Compound, Space group, Case, Method, Remark, Result, experiment
TaScSr2O6, R-3, -, PBEsol, -, formation energy per atom -3.32 eV/atom, -
V2W3N5, P-6m2, +2.4% uniaxial strain along [0001], PET-MAD-S 1.6 (machine-learned potential), -, average volume per atom 9.7 Å^3/atom, -
ZnPbS2, R-3m, at p = 4 GPa, PET-OMat-S (machine-learned potential), -, average volume per atom 20.3 Å^3/atom, -
Au3Cu3Sn2, P-6m2, -, PBEsol, -, formation energy per atom -0.02 eV/atom, -
molybdenum mononitride, P63/mmc, at p = 12 GPa, PBE, -, average volume per atom 9.8 Å^3/atom, MoN (P63mc) at ambient pressure: volume = 10.01 Å³/atom (diffraction)
TaHfN2, Amm2, "ε_[001] = +2%, uniaxial", PW91, -, density of electronic states g(E) within roughly 0.4 eV on either side of the Fermi level 0.315 states/eV per atom, -
CsLaTi2Se6, P-6m2, -, PBEsol, -, formation energy per atom -1.26 eV/atom, -
ordered Sn0.25Ge0.75O2, Cmmm, -, PBE, doubtful: it includes the strain energy of another functional's geometry, formation energy per atom -1.58 eV/atom, -